First-principles data

* rock-salt lithium hydride: PBEsol+D3(BJ) one-third of the trace of the high-frequency dielectric tensor 4.872, long-wavelength index of refraction (isotropic average) 2.207, signed birefringence (nε − nω) 0.000; vs measured: electronic permittivity 3.6 (table mostly at 300 K), refractive index 1.9 (prism indices at 436-589 nm extrapolated to infinite wavelength)
* silicon carbide (No. 156): PBE+D3 one-third of the trace of the high-frequency dielectric tensor 7.059, long-wavelength index of refraction (isotropic average) 2.657, signed birefringence (nε − nω) 0.039; vs measured: SiC (3C, F-43m): electronic permittivity 6.38 (298 K); SiC (phase not stated): refractive index 2.65 (powder); SiC (α (4H or 6H)): size of the birefringence 0.043 (single crystal, at 589 nm)
* AlInN2 (No. 156), +1% biaxial strain in the (0001) plane: PBE (remark: doubtful) one-third of the trace of the high-frequency dielectric tensor 6.409, long-wavelength index of refraction (isotropic average) 2.532
* TiZrSr2O6 (No. 99): PBEsol one-third of the trace of the high-frequency dielectric tensor 5.175, long-wavelength index of refraction (isotropic average) 2.275, signed birefringence (nε − nω) -0.068
* LiInO2 (I41/amd), +3.6% biaxial strain in the (001) plane: LDA one-third of the trace of the high-frequency dielectric tensor 4.619, long-wavelength index of refraction (isotropic average) 2.149, signed birefringence (nε − nω) -0.046
* germanium nitride (No. 220): PBE one-third of the trace of the high-frequency dielectric tensor 5.624
* β-silicon nitride, -2.4% biaxial strain in the (0001) plane: r2SCAN one-third of the trace of the high-frequency dielectric tensor 3.994; vs measured: unstrained Si3N4 (P63/m): electronic permittivity 4
* SrAgSF (P4/nmm): PBEsol (remark: doubtful) one-third of the trace of the high-frequency dielectric tensor 5.344, long-wavelength index of refraction (isotropic average) 2.312
* carbon dioxide (No. 136): PBEsol (remark: doubtful) one-third of the trace of the high-frequency dielectric tensor 8.296, long-wavelength index of refraction (isotropic average) 2.880; vs measured: CO2 (solid, Pa-3): refractive index 1.41 (at 589 nm)
* sphalerite (zinc sulphide), at 6 GPa: PBEsol one-third of the trace of the high-frequency dielectric tensor 6.057, long-wavelength index of refraction (isotropic average) 2.461, signed birefringence (nε − nω) 0.000; vs measured: ZnS (F-43m) at ambient pressure: electronic permittivity 5.13; ZnS (wurtzite, P63mc) at ambient pressure: size of the birefringence 0.02; ZnS (zincblende, F-43m) at ambient pressure: refractive index 2.36 (single crystal, n0)
* fluorite cadmium fluoride, on the lattice of CaF2: PBEsol one-third of the trace of the high-frequency dielectric tensor 2.908, long-wavelength index of refraction (isotropic average) 1.705, signed birefringence (nε − nω) 0.000; vs measured: unstrained CdF2 (C1 (fluorite), Fm-3m): refractive index 1.56 (at 589 nm); unstrained CdF2 (Fm-3m): electronic permittivity 2.4
* rock-salt lead telluride, +2.4% uniaxial strain along [001]: PBEsol (remark: doubtful) one-third of the trace of the high-frequency dielectric tensor 30.13, long-wavelength index of refraction (isotropic average) 5.489; vs measured: unstrained PbTe (Fm-3m): refractive index 5.8; unstrained PbTe (cubic, Fm-3m): electronic permittivity 33
* rock-salt silver chloride (No. 225): r2SCAN+D4 one-third of the trace of the high-frequency dielectric tensor 4.573, long-wavelength index of refraction (isotropic average) 2.139, signed birefringence (nε − nω) 0.000; vs measured: electronic permittivity 4 (NaCl type, infrared reflectivity oscillator fit), refractive index 2.071 (chlorargyrite, at 589 nm)
* PbSiC2 (No. 156): PBE (remark: doubtful) one-third of the trace of the high-frequency dielectric tensor 11.13
* Mg4As2Te (P-6m2): PBEsol (remark: doubtful) one-third of the trace of the high-frequency dielectric tensor 8.252, long-wavelength index of refraction (isotropic average) 2.873
* Zr4Co4Sb3P (P-43m): PBE (remark: doubtful) one-third of the trace of the high-frequency dielectric tensor 18.67, long-wavelength index of refraction (isotropic average) 4.321
* coccinite (mercuric iodide), -1.2% biaxial strain in the (001) plane: PBE+D3(BJ) (remark: doubtful) one-third of the trace of the high-frequency dielectric tensor 6.311, long-wavelength index of refraction (isotropic average) 2.512; vs measured: unstrained HgI2 (P42/nmc): refractive index 2.45 (at 589 nm, lower of two listed values)
* c-boron nitride, +2.4% uniaxial strain along [110], other dimensions held: PBEsol one-third of the trace of the high-frequency dielectric tensor 4.667; vs measured: unstrained BN (F-43m): electronic permittivity 4.46
* wurtzite aluminum arsenide (No. 186), +3% biaxial strain in the (0001) plane, other dimensions held: PBE (remark: doubtful) one-third of the trace of the high-frequency dielectric tensor 9.934, long-wavelength index of refraction (isotropic average) 3.152; vs measured: unstrained AlAs (sphalerite, F-43m): refractive index 3.2 (at 540 nm); unstrained AlAs (zincblende, F-43m): electronic permittivity 8.16
* Sn4Se5S3 (Cm), +4.5% uniaxial strain along [001]: r2SCAN+D3(BJ) (remark: doubtful) one-third of the trace of the high-frequency dielectric tensor 8.316, long-wavelength index of refraction (isotropic average) 2.884
* calcium fluoride (No. 225): r2SCAN one-third of the trace of the high-frequency dielectric tensor 2.199, long-wavelength index of refraction (isotropic average) 1.483, signed birefringence (nε − nω) 0.000; vs measured: electronic permittivity 2.05, refractive index 1.434 (average index); CaF2 (Fm-3m): size of the birefringence 0.0025 (evaporated film, from columnar microstructure, optic axis normal to film)
* MgSiN2 (R3m), +1.5% biaxial strain in the (0001) plane: PBE (remark: doubtful) one-third of the trace of the high-frequency dielectric tensor 4.909
* indium vanadate (No. 141), on the lattice of LuVO4: PBEsol one-third of the trace of the high-frequency dielectric tensor 4.885, long-wavelength index of refraction (isotropic average) 2.210, signed birefringence (nε − nω) 0.136
* rock-salt calcium telluride: PBE one-third of the trace of the high-frequency dielectric tensor 6.607, long-wavelength index of refraction (isotropic average) 2.571, signed birefringence (nε − nω) 0.000
* Ga2BP3 (Imm2), -3% biaxial strain in the (001) plane: PBEsol (remark: doubtful) one-third of the trace of the high-frequency dielectric tensor 10.93, long-wavelength index of refraction (isotropic average) 3.307
* marcasite-type OsP2 (Pnnm), +2% uniaxial strain along [100], other dimensions held: r2SCAN (remark: doubtful) one-third of the trace of the high-frequency dielectric tensor 16.34, long-wavelength index of refraction (isotropic average) 4.043
* CsTlHBr (P4mm): PBE one-third of the trace of the high-frequency dielectric tensor 3.586
* Sc2F3Br3 (R3): r2SCAN+D3(BJ) one-third of the trace of the high-frequency dielectric tensor 3.104, long-wavelength index of refraction (isotropic average) 1.762, signed birefringence (nε − nω) -0.260
* GaAl2InO6 (No. 146), +1% biaxial strain in the (0001) plane: BLYP+D3(BJ) one-third of the trace of the high-frequency dielectric tensor 4.025, long-wavelength index of refraction (isotropic average) 2.006, signed birefringence (nε − nω) -0.059
* stishovite (SiO2) (P42/mnm), +2.25% shear strain between [110] and [001]: PBEsol one-third of the trace of the high-frequency dielectric tensor 3.467; vs measured: unstrained SiO2 (amorphous): electronic permittivity 2.13 (293 K, square of refractive index)
* InAlP2 (P3m1), +0.5% biaxial strain in the (0001) plane: PBE (remark: doubtful) one-third of the trace of the high-frequency dielectric tensor 9.321
* CdMgSTe (R3m), +1% biaxial strain in the (10-10) plane: PBE (remark: doubtful) one-third of the trace of the high-frequency dielectric tensor 6.366, long-wavelength index of refraction (isotropic average) 2.523